Simulation summary

Compound & Space group & Case & Theory & Remark & Result & observed \\
\hline
In3SbTe6 & - & isolated sheet, fixed Bi3SbTe6 cell & DFT-PBEsol & - & calculated smallest direct gap 0.654 eV & - \\
Na3Li5CrO6 & P6_3cm & - & PBE+U & - & volume 12.1 Å³/atom & - \\
L10 VIr & P4/mmm & +1.5% biaxial strain in the (001) plane, other dimensions held & PET-OMat-S (machine-learned potential) & without LO-TO splitting & highest zone-center phonon frequency 200 cm-1 & - \\
A15 Mo3Ga & - & - & LAK & - & volume 15.7 Å³/atom & volume = 15.05 Å³/atom (35 K, diffraction) \\
TiMoCo6 & P-6m2 & - & DFT-PBE & doubtful: the average over energy may be far from the value at the Fermi level itself, and can even change the other way & density of states within about 0.2 eV of the Fermi level 0.996 states/eV per atom & - \\
sodium azide & C2/m & under an applied pressure of 1.5 GPa & HSE06@PBE & - & calculated band gap 5.38 eV & - \\
half-Heusler YPdBi & F-43m & - & DFT-r2SCAN & - & lowest optical phonon at the zone centre (negative if imaginary) 126.9 cm⁻¹ & - \\
ZrGeO4 & I41/a & +2.25% uniaxial strain along [001] & GLLB-SC & doubtful & hole mass (harmonic mean over directions) 1.760 m_e & - \\